First-principles data

Measurements on SnSe (alpha phase monolayer, staggered black-phosphorus type, Pnma) find a band gap of 2.12 eV (monolayer, film, 4.2 K, scanning tunneling spectroscopy). GLLB-SC gives an isolated sheet of α-SnSe (space group Pnma, No. 62) (1L) (remark: doubtful) a theoretical VBM–CBM gap of 1.85 eV. DFT-PBE predicts that AuCoZr4 (space group I422, No. 97) has an elastic stiffness constant C33 of 178.2 GPa and an elastic stiffness constant C44 of 23.36 GPa.